Simulation summary

crystal & symmetry & system & functional & remark & result & expt. \\
\hline
cubic lanthanum oxide & Ia-3 & - & HSE06 & - & ε_s 17.0 & La2O3 (Ia-3): static permittivity 16 (film, 9 nm, MOS capacitance at room temperature) \\
(20-1) Ba4P2S surface & Cc & - & r2SCAN+rVV10 & - & surface energy σ 0.70 J/m² & - \\
ordered GeSe0.75S0.25 & P-1 & - & r2SCAN & - & high-frequency dielectric constant ε_∞ (r2SCAN) 12.26 & - \\
intermetallic Pr2IrCu & P2_1/m & - & PBEsol & 4f levels left out & computed band gap E_g 0.00 eV & - \\
zirconium manganese germanide ZrMnGe & Pnma & - & r2SCAN & - & bulk modulus 121 GPa & - \\
NaBa4B3N6 & Im-3m & - & r2SCAN+rVV10 & - & mean atomic volume 17.4 Å³/atom & volume 17.72 Å³/atom (diffraction) \\
CsCuHfSe2S & Cmcm & elements: metals & r2SCAN & - & E_form of the lowest-energy stoichiometric antisite pair 1.92 eV & - \\
C2AS & P2_1 & - & r2SCAN & - & E_f -3.32 eV per atom & Ca2Al2SiO7 (P-421m): formation enthalpy -3989.4 kJ/mol (298 K) \\
tenorite (cupric oxide) & - & (10-1) facet & r2SCAN+U+rVV10 & - & surface energy σ 1.23 J/m² & - \\
strontium platinum arsenide Sr2Pt8As & Amm2 & (010) facet & r2SCAN & - & surface energy σ 1.33 J/m² & - \\
full-Heusler Fe2TiSi & - & - & r2SCAN & - & mass density 6.93 g cm⁻³; decomposition energy (negative if stable) -37 meV/atom; cohesive energy per atom 5.20 eV per atom & - \\
ZnAl2SnAs4 & I-42m & - & HSE06+D3 & - & computed E_g^dir 1.85 eV; mass density 4.81 g cm⁻³; decomposition energy (negative if stable) 4 meV/atom & - \\
Ba4Lu3HO7I2 & I4mm & - & an estimate of Ce³⁺'s light (PBEsol ΔSCF and a learned potential's force constants, scaled to measurement) & - & estimated photon energy of 5d → 4f emission from trivalent cerium 2.16 eV & - \\
SrCu2GeSe4 & P3_121 & - & r2SCAN & - & modulus of elasticity in shear 25 GPa; modulus of elasticity in tension 65 GPa & - \\
ordered MgTe0.25Se0.75 & P4/nmm & - & r2SCAN+rVV10 & - & net spin moment 0.00 μ_B/atom & - \\
CsEuF4 & Pnma & - & r2SCAN & - & mass density 5.95 g cm⁻³; decomposition energy (negative if stable) 10 meV/atom; cohesive energy per atom 4.71 eV per atom & - \\
Fe2Co3Si & P-3m1 & - & r2SCAN & - & net spin moment 1.82 μ_B/atom & - \\
intermetallic TaRh6In5 & P2/m & - & r2SCAN & - & mean atomic volume 16.4 Å³/atom & - \\
aluminum chromium telluride Al4Cr3Te10 & R3m & - & r2SCAN+rVV10 & - & computed band gap E_g 0.00 eV & - \\
lithium tantalum tungsten sulfide LiTaW3S8 & P6_3/mmc & - & r2SCAN & - & E_f -1.08 eV per atom & - \\
ordered Cs0.5Li0.5ZnAlTe3 & C222_1 & - & HSE06+D3 & - & net spin moment 0.00 μ_B/atom & - \\
Bi2O3 & P4/nmm & orbitals: Bi O & r2SCAN+D4 & - & computed monolayer E_g,dir − E_g 0.46 eV; isolated-layer ionization energy IE (work function if metallic) 3.47 eV; vacuum potential step across an isolated monolayer 0.00 eV; computed bandgap difference ΔE_g (isolated layer minus bulk crystal) 0.46 eV; net sheet magnetisation of a free-standing layer 0 μB per nm² & - \\
(001) Hf2ZrC2N surface & P4/nmm & slab: large & r2SCAN & - & DFT-r2SCAN adsorption energy of atomic oxygen -0.29 eV & - \\
AlB2-type VB2 & P6/mmm & (11-22) surface & r2SCAN & - & surface energy σ 2.38 J/m² & - \\